## thortveitite-type Y2Si2O7
DFT (PBEsol) results
volume: 12.9 Å³ per atom
expt.: volume 12.92 Å³/atom (280 K, diffraction)

## NiCu in Cmmm
DFT (PBE) results
density: 8.875 g/cm³
mean distance to the nearest neighbour: 2.462 Å
lattice constant a: 2.616 Å
lattice constant b: 4.172 Å
lattice constant c: 4.190 Å
mean distance from the Ni site to its 10 nearest neighbours: 2.496 Å

## L12 Pt3In in Pm-3m
CHGNet 0.3.0 (machine-learned potential) results
volume: 16.6 Å³ per atom
expt.: volume 15.86 Å³/atom (diffraction)

## wurtzite GaP in P63mc, [11-20] axis strained uniaxially by +2.4%
r2SCAN meta-GGA results
lowest optical phonon at the zone centre (negative if imaginary): 81.01 cm⁻¹
mean electronic relative permittivity: 9.267
expt.: unstrained GaP (F-43m): electronic permittivity 9.08

## weberite-type Y3TaO7 in C2221, +1.5% isotropic strain within the (001) plane
MACE-MPA-0 (machine-learned potential) results
energy relative to the unstrained cell: 4.095 meV/atom
mean in-plane stress, positive in tension: 3.154 GPa

## NbP in P-6m2, on the lattice of WP
DFT (PBEsol) results
elastic Debye temperature: 588.1 K

## PtPb4 in Ccce
r2SCAN meta-GGA results
density of states within about 0.2 eV of the Fermi level: 0.392 states/eV per atom

## WZ InP, +4.5% shear deformation between [11-20] and [1-100]
B3PW91 results
calculated band gap: 1.34 eV
expt.: InP (P63mc): band gap 1.42 eV (nanostructure, 300 K, photoluminescence)